First-principles data

| Compound | Space group | System | Functional | Remark | Maximum zone-center phonon frequency (no LO-TO splitting) [cm^-1] | lab value |
|---|---|---|---|---|---|---|
| MoRu | P-6m2, #187 | - | MACE-MPA-0 (machine-learned potential) | without LO-TO splitting | 119 | - |
| 3R-molybdenum disulfide | R3m, #160 | at a pressure of 1 GPa | MACE-MPA-0+D3(BJ) (machine-learned potential) | without LO-TO splitting | 492 | MoS2 (P63/mmc) at ambient pressure: highest zone-centre phonon = 470 cm⁻¹ (300 K, infrared reflectivity) |